First-principles data

Compound	Space group	System	experiment	Functional	Result
cubic GaSb	-	+0.75% shear strain between [110] and [001]	unstrained GaSb (F-43m): band gap = 0.8 eV (80 K, optical absorption edge)	PBE0	calculated bandgap 1.34 eV
Cd5MgTe6	Pm, monoclinic	-	-	MACE-MPA-0 (machine-learned potential)	mean atomic volume 36.5 Å³/atom
TaAs	P-6m2, hexagonal	-	-	SCAN	mean atomic volume 17.0 Å³/atom
Ba2PI	R3m	-	-	PBEsol	compression modulus 28 GPa